With WC, we obtain for the (11-20) surface of MgCdZn3S5 (space group R3m) (7.7 Å film) an electron affinity of 3.36 eV. Measurements on GaSe (P-6m2) find an ionisation energy of 5.4 eV (ultraviolet photoemission in ultrahigh vacuum). Calculations on a sheet of 3R-GaSe (layer count 2) with HSE06@PBE yield an ionization potential of 5.85 eV. Calculations on Ga4AlPAs4 (space group I-4m2) with PBEsol yield a hole mass (harmonic mean over directions) of 0.134 m_e, a shear modulus (Hill average) of 44.08 GPa, a Young's modulus (Hill average) of 110.1 GPa, an elastic constant C11 of 140.3 GPa and an elastic constant C12 of 26.27 GPa. With GFN1-xTB (tight binding), we obtain for Si7C (space group P-43m) a bulk modulus of 106 GPa. Calculations on fcc Ca with r2SCAN yield a density of states within about 0.4 eV of the Fermi level of 1.040 states/eV per atom. With LDA, we obtain for RbC8(10-10) surface (space group P6/mmm) (12.8 Å thick layer) a density of states within about 0.2 eV of the Fermi level of 0.538 states/eV per atom. With r2SCAN, we obtain for the (010) surface of α-PbF2 (space group Pnma) (5.8 Å film) a mean distance to the nearest neighbour of 2.375 Å, a distance between the film's outermost nuclei of 3.853 Å and a shortest distance between two atoms of 2.293 Å. With r2SCAN, we obtain for body-centered cubic Ra(110) surface (10.7 Å thick layer) a mean distance to the nearest neighbour of 4.499 Å, a distance between the film's outermost nuclei of 7.298 Å and a shortest distance between two atoms of 4.499 Å. With HSE06, we obtain for a sheet of GeSb2Se2Te2 (space group R3m) (layer count 2) (remark: doubtful) an electron affinity of 5.59 eV. With MACE-MPA-0 (machine-learned potential), we obtain for RuCoNi (space group P3m1) a lowest optical phonon at the zone centre (negative if imaginary) of 105.2 cm⁻¹. With HSE06, we obtain for the neutral Al vacancy in Ga2AlP3 (space group P3m1) (calculated in a cell of 24 atoms) (remark: doubtful: the moment doesn't fit the electron count, so bands are partly filled on this k-mesh) a calculated widest gap near the Fermi level of 1.236 eV, a calculated gap between filled and empty levels of 0.000 eV, a net spin moment of the cell of 1.5 μB and a largest spin moment on one atom of 0.229 μB. With LAK, we obtain for SrLaGaO4(100) surface (space group I4mm) (9.6 Å thick layer) an electron affinity of 1.51 eV. Calculations on a sheet of Al5InSe4S2 with SCAN (remark: doubtful) yield an electron affinity of 3.61 eV. With LDA, we obtain for GaAl5N6(10-10) surface (space group P31m) (9.4 Å thick layer) a calculated band gap of 2.82 eV. Calculations on Ti3Mo3C4Si2 (space group P3m1) with MS2 yield a density of states within about 0.4 eV of the Fermi level of 0.478 states/eV per atom. Calculations on Si substituting for Al in B2 RuAl (space group Pm-3m) (1 in 16) with PBEsol yield a density of states within about 0.4 eV of the Fermi level of 0.725 states/eV per atom.